- CoRu7Ta2 [P3m1]: DFT (PBEsol) volume per atom 13.9 Å³/atom
- Zn3HgPb3S7 [R3m]: r2SCAN meta-GGA volume per atom 26.2 Å³/atom
- Co4FeZr [F-43m], -3.6% equibiaxial strain in (001): DFT-LDA volume per atom 11.4 Å³/atom
- chalcopyrite CuGaS2 [I-42d]: PET-OMat-S (machine-learned potential) volume per atom 19.1 Å³/atom [experiment: volume 18.72 Å³/atom (diffraction)]
- Ga3CoSc3Ge2 [P-62m], ε_[1-100] = +0.75%, uniaxial: HSE12s volume per atom 16.7 Å³/atom
- Ba3Ga2Ge2 [Immm]: DFT (PBEsol) volume per atom 30.3 Å³/atom
- Sn4CdS5 [I4/mmm]: DFT (PBEsol) volume per atom 23.1 Å³/atom
- C14 Co2Ta, +3.6% equibiaxial strain in (10-10): r2SCAN meta-GGA volume per atom 12.9 Å³/atom [experiment: unstrained Co2Ta (Fd-3m): volume 12.59 Å³/atom (diffraction)]
- ordered In0.5Ga0.5Bi [I-42d], +3.6% equibiaxial strain in (001): DFT (PBEsol) volume per atom 35.4 Å³/atom
- HgCu2SiSeTe3 [Cc]: DFT (PBEsol) volume per atom 26.3 Å³/atom
- β′-Cu4Ti: r2SCAN meta-GGA volume per atom 12.4 Å³/atom
- Ga2Sc5C3 [R-3m]: DFT (PBEsol) volume per atom 16.1 Å³/atom
- NbMnSr2O6 [Fm-3m], initial symmetry I4/mmm: r2SCAN meta-GGA (remark: doubtful: the cell's symmetry or starting geometry may have kept it from a lower structure) volume per atom 12.5 Å³/atom
- Co7Mn [P-6m2]: MEAM (force field) volume per atom 11.1 Å³/atom
- Hg2Cd4SeSTe4 [C222], +1% equibiaxial strain in (001): HSE06 hybrid DFT volume per atom 32.7 Å³/atom
- Sr5CaO6 [C2/m]: rigid-ion Morse (force field) volume per atom 16.4 Å³/atom